{"compound": "tetragonal LaMn₉P₄ (lanthanum manganese phosphide)", "space_group": "I4/mcm, tetragonal", "method": "DFT-PBE", "length of lattice vector a [Å]": 7.651, "unit-cell parameter c [Å]": 11.73}
{"compound": "L10 FePt", "system": "-3% biaxial strain parallel to (110)", "method": "DFT-PBEsol", "remark": "not the ground state", "length of lattice vector a [Å]": 2.708, "unit-cell parameter c [Å]": 3.541, "theoretical density [g/cc]": 16.08, "mean nearest-neighbour (NN) spacing [Å]": 2.562, "shortest Fe nearest-neighbour distance [Å]": 2.562, "largest Fe–ligand distance in the first coordination shell [Å]": 2.708, "experiment": "unstrained FePt (P4/mmm): a = 2.722, c = 3.7 Å (diffraction); unstrained FePt (tetraferroplatinum, tetragonal, P4/mmm): density = 15.16 g/cm³"}
{"compound": "InAuPdSn", "space_group": "P3m1", "method": "DFT-PBEsol", "length of lattice vector a [Å]": 4.191, "unit-cell parameter c [Å]": 5.471, "theoretical density [g/cc]": 10.71, "mean nearest-neighbour (NN) spacing [Å]": 2.733}
{"compound": "cubic V-Fe-Ni-Ga compound V₂FeNi₃Ga₂", "space_group": "Pn-3m, cubic", "method": "DFT-PBE", "length of lattice vector a [Å]": 5.795}
{"compound": "trigonal Zn₂HgSeTe₂", "space_group": "P3m1, trigonal", "method": "DFT-PBEsol", "length of lattice vector a [Å]": 4.293, "unit-cell parameter c [Å]": 10.59, "theoretical density [g/cc]": 6.537, "mean nearest-neighbour (NN) spacing [Å]": 2.578}
{"compound": "Ti3C2 MXene", "space_group": "P63/mmc", "method": "DFT-PBE", "length of lattice vector a [Å]": 3.072, "unit-cell parameter c [Å]": 15.16, "theoretical density [g/cc]": 4.491, "mean nearest-neighbour (NN) spacing [Å]": 2.092}
{"compound": "rhombohedral Sn₄S₇Se", "space_group": "R3m, rhombohedral", "system": "+3.6% biaxial strain parallel to (0001)", "method": "DFT-PBEsol", "length of lattice vector a [Å]": 7.661, "unit-cell parameter c [Å]": 17.60, "theoretical density [g/cc]": 4.333, "mean nearest-neighbour (NN) spacing [Å]": 2.595, "shortest Se nearest-neighbour distance [Å]": 2.733, "largest Se–ligand distance in the first coordination shell [Å]": 2.733}
{"compound": "orthorhombic Nb₈C₅N", "space_group": "Cmmm, orthorhombic", "system": "-0.5% biaxial strain parallel to (010)", "method": "DFT (LDA)", "length of lattice vector a [Å]": 6.171, "lattice parameter b [Å]": 8.802, "unit-cell parameter c [Å]": 6.176, "theoretical density [g/cc]": 8.092, "mean nearest-neighbour (NN) spacing [Å]": 2.137, "shortest N nearest-neighbour distance [Å]": 2.098}
{"compound": "HT-clinoenstatite magnesium metasilicate", "system": "uniaxial [100] strain of +0.5%", "method": "DFT-PBE", "length of lattice vector a [Å]": 10.23, "lattice parameter b [Å]": 8.820, "unit-cell parameter c [Å]": 5.369, "theoretical density [g/cc]": 2.988, "mean nearest-neighbour (NN) spacing [Å]": 1.711, "shortest O nearest-neighbour distance [Å]": 1.608, "experiment": "unstrained MgSiO3 (enstatite, Pbca): density = 3.19 g/cm³ (initial density before shock)"}
{"compound": "rhombohedral LiMn₁₁O₁₇ (lithium manganese oxide)", "space_group": "R3m, rhombohedral", "method": "PBE+U", "length of lattice vector a [Å]": 6.041, "unit-cell parameter c [Å]": 37.18}
{"compound": "AlB2-type ScB2", "space_group": "P6/mmm", "system": "-1% uniaxial strain along [1-100]", "method": "DFT-PBEsol", "length of lattice vector a [Å]": 3.103, "unit-cell parameter c [Å]": 3.485, "theoretical density [g/cc]": 3.784, "mean nearest-neighbour (NN) spacing [Å]": 2.023, "shortest B nearest-neighbour distance [Å]": 1.787, "largest B–ligand distance in the first coordination shell [Å]": 1.801, "experiment": "unstrained ScB2 (AlB2 type, P6/mmm): a = 3.148 Å (X-ray powder diffraction); unstrained ScB2 (hexagonal, P6/mmm): density = 3.67 g/cm³"}
{"compound": "orthorhombic KScPb₂O₆ (potassium scandium lead oxide)", "space_group": "Amm2, orthorhombic", "system": "at p = 8 GPa", "method": "DFT (r2SCAN)", "length of lattice vector a [Å]": 8.299, "lattice parameter b [Å]": 5.781, "unit-cell parameter c [Å]": 5.936, "theoretical density [g/cc]": 6.933, "mean nearest-neighbour (NN) spacing [Å]": 2.137, "shortest Pb nearest-neighbour distance [Å]": 2.067}